[PET-OMat-S (machine-learned potential)] ScGa4Al3N8 (space group Pm, No. 6), [100] axis strained uniaxially by -2%: volume = 12 Å³ per atom
[MACE-MPA-0 (machine-learned potential)] CaMg (space group R-3m, No. 166), R-3m ordering: volume = 33 Å³ per atom
[AM05] Pb5STe4 (space group I4/mmm, No. 139), -1% (001) biaxial strain: volume = 32 Å³ per atom
[PBE+rVV10L] Ti2S3Se (space group P3m1, No. 156): volume = 20 Å³ per atom
[SevenNet-l3i5 (machine-learned potential)] Y2TaNbO8 (space group C2, No. 5), -1% (001) biaxial strain: volume = 13 Å³ per atom
[r²SCAN] GeSi5 (space group Pmma, No. 51), at p = 1.5 GPa: volume = 20 Å³ per atom
[PET-MAD-S 1.6 (machine-learned potential)] CuPt-ordered InGaSb2 (space group R3m, No. 160): volume = 32 Å³ per atom
[CHGNet 0.3.0 (machine-learned potential)] 4H-SiC, [1-100] axis strained uniaxially by +1.6%: volume = 11 Å³ per atom [experimental value: unstrained SiC (R3m): volume 10.35 Å³/atom (diffraction)]
[PET-OMAD-S+D3(BJ) (machine-learned potential)] InGa3NAs3 (space group Pmm2, No. 25): volume = 20 Å³ per atom
[PET-MAD-S 1.6 (machine-learned potential)] Nb2V2CN3 (space group Imm2, No. 44), [001] axis strained uniaxially by -3%: volume = 10 Å³ per atom
[MACE-MPA-0 (machine-learned potential)] Mg4SSeTe2 (space group Pm, No. 6), at p = 1.5 GPa: volume = 29 Å³ per atom
[PBE+D3(BJ)] TiSn3S7Se (space group P3m1, No. 156), [1-100] axis strained uniaxially by -2.4%: volume = 22 Å³ per atom
[LDA] RbN2 (space group I4/mmm, No. 139): volume = 19 Å³ per atom
[PET-OMat-S (machine-learned potential)] Cu2ZnSnS4 (space group I-42m, No. 121), +2.25% (110) biaxial strain: volume = 21 Å³ per atom [experimental value: unstrained Cu2ZnSnS4 (I-4): volume 20.02 Å³/atom (293 K, diffraction)]
[BLYP] VNbN2 (space group P3m1), at 10 GPa: volume = 12 Å³ per atom
[SevenNet-0 (machine-learned potential)] CdHgSe2 (space group P3m1): volume = 30 Å³ per atom